DFT results

Formula  Symmetry  System  Functional  Remark  Result  experiment
Cu2CdHfSe4  No. 121  [001] axis strained uniaxially by -1%  MACE-MPA-0 (machine-learned potential)  -  V/N 25.1 Å³ per atom  -
Nb3Mo2CrC2N4  Cm  -  HSE12s  -  mean density of states in a window of roughly ±0.4 eV centred on E_F 0.231 states/eV per atom  -
Ta3W2  No. 139  -  EAM (force field)  -  polycrystalline shear modulus in the Voigt-Reuss-Hill approximation 94.17 GPa; VRH Young's modulus 248.4 GPa; single-crystal elastic constant C11 323.3 GPa; single-crystal elastic constant C12 179.8 GPa; single-crystal elastic constant C13 180.2 GPa; single-crystal elastic constant C33 332.2 GPa  Ta0.6W0.4 (alloy, Im-3m): Young's modulus = 290 GPa (polycrystal, powder metallurgy, read from smoothed curve)
ordered Zr0.5Ti0.5Se2  No. 10  -1% biaxial strain parallel to (001)  r²SCAN+D3(BJ)  -  unit cell dimension a 6.027 Å; lattice parameter b 3.633 Å; lattice parameter c 6.378 Å; theoretical density 5.410 g cm⁻³; average nearest-neighbour interatomic distance 2.585 Å; min. Zr–1NN distance 2.661 Å  -
Cs2PtF5  No. 123  in the unit cell of Fr2PtF5  r2SCAN  -  average nearest-neighbour interatomic distance 2.326 Å; mean distance d_avg of the 10 nearest atoms from the Cs site 3.217 Å  -
Mn7CuO8  No. 123  in the unit cell of Mg7CuO8  PBEsol  -  bulk modulus B_0 158 GPa  -
NpSi2  No. 15  +4.5% biaxial strain parallel to (001)  HSE06  doubtful: the result may have an error that comes from the set-up or the analysis  max. atomic spin moment m_s 3.662 Bohr magnetons  -
Y4BSeS2  No. 74  Imma ordering, 62% unlike pairs  r²SCAN+SOC  doubtful: it includes the strain energy of another functional's geometry  energy relative to the ordered Cmmm structure 99.91 meV atom⁻¹  -
Ni5B2  No. 65  -  HSE06  -  mean density of states in a window of roughly ±0.2 eV centred on E_F 0.316 states/eV per atom; spin polarisation in the vicinity of the Fermi level -24.86 %; max. atomic spin moment m_s 1.040 Bohr magnetons  -
In2Se5  No. 9  [100] axis strained uniaxially by -1%  r2SCAN  -  calculated E_g^dir 1.578 eV  -
AgAlS2  No. 160  -  PBEsol  -  bulk modulus B_0 86 GPa  -
BeOsSi  I4mm  -  SevenNet-l3i5+D3(BJ) (machine-learned potential)  -  frequency of the lowest Γ-point optical mode (negative values denote imaginary frequencies) 270.4 cm⁻¹  -
Pb4GaTaO8  Cmmm  at 2 GPa  HSE06  -  V/N 14.1 Å³ per atom  -
L10 NiFe  -  [110] axis strained uniaxially by +2.25%  r2SCAN  -  magnetization M 1.77 μ_B/atom  unstrained Fe0.5Ni0.5 (alloy, Fm-3m): saturation moment per atom = 1.69 μB (experimental value quoted from Swartzendruber et al.)
IrPd4Zn5  No. 123  -  PET-MAD-S 1.6 (machine-learned potential)  -  bulk modulus B_0 145 GPa  -
Sc2GaF9  P-3m1  -3.6% uniaxial strain along [0001], other dimensions held  PBEsol  doubtful: two programs disagree under PBEsol  electron band mass 3.78 mₑ  -
InNbF5  No. 74  -  PBEsol+DMFT  -  highest long-lived on-site d-electron moment in the paramagnetic (PM) phase 0.919 Bohr magnetons; largest instantaneous d-shell magnetic moment 1.315 Bohr magnetons  -
SmAgGe  No. 36  -  PET-OMat-S (machine-learned potential)  -  V/N 22.4 Å³ per atom  -
HgInPS  R3m  -  HSE06  -  calculated E_g^dir 0.906 eV  -
LiFeS2  No. 141  -  PBEsol  -  magnetization M 0.63 μ_B/atom  -
Pb2CdS2Se  No. 44  sheared by +0.75% between the [001] and [100] axes  TASK  -  directionally averaged hole effective mass (harmonic mean) 0.303 mₑ  -
CaZrSeO6  No. 149  +0.8% biaxial strain parallel to (11-20)  r2SCAN  -  calculated energy band gap 2.54 eV  -
In4SnSb2Se  No. 40  -  r2SCAN  -  energy relative to the ordered I-42m structure 16.41 meV atom⁻¹  -
Cr3Au  No. 65  -  MS-PBEl  not the ground state; doubtful  mean density of states in a window of roughly ±0.2 eV centred on E_F 0.852 states/eV per atom; mean Fermi speed 3.459 10⁵ m/s  -
In4GaAsSb4  No. 44  +1.6% biaxial strain parallel to (001)  SOGGA  doubtful  E_strained − E_unstrained 2.929 meV atom⁻¹  -
ordered Sn1.5Si1.5C4  No. 160  -  PBEsol  -  V/N 12.1 Å³ per atom  -
MgCo2AsP  No. 107  -  HSE06  -  V/N 13.3 Å³ per atom  -
BiFeO3  No. 161  -  GAM  not the ground state; doubtful  V/N 14.0 Å³ per atom  volume = 12.48 Å³/atom (diffraction)
Co8BC3  C2/m  spins alternating (010) planes  PBEsol  -  V/N 8.9 Å³ per atom  -
monoclinic Cu2SiS3  -  +3% biaxial strain parallel to (001)  HSE06  -  V/N 18.6 Å³ per atom  -
Tl2MnSnTe4  No. 121  -2% biaxial strain parallel to (001)  HSE06  -  calculated energy band gap 0.89 eV  -
ilmenite-type MgGeO3  No. 148  [0001] axis strained uniaxially by +1%  r2SCAN  -  directionally averaged hole effective mass (harmonic mean) 1.761 mₑ; E_strained − E_unstrained 0.737 meV atom⁻¹; σ_uniaxial (tensile > 0) 2.804 GPa  -